Simulation summary

Compound	Symmetry	Case	measured	Theory	Computed Eg^dir [eV]
ZrBaN2	P4/nmm	4 GPa	ZrBaN2 (P4/nmm) at ambient pressure: smallest direct gap = 1.99 eV (298 K, diffuse reflectance)	DD-PBE0	2.000
ZrMgNa2Se4	P2/m	ε_biax = +0.5% in the (010) plane	-	r²SCAN	1.020
Pb2SrO2I2	C2/m	ε_biax = +2% in the (001) plane	-	EV93	2.869
CdRb2F4	I4/mmm	ε_biax = +0.8% in the (001) plane	-	HSE06	6.984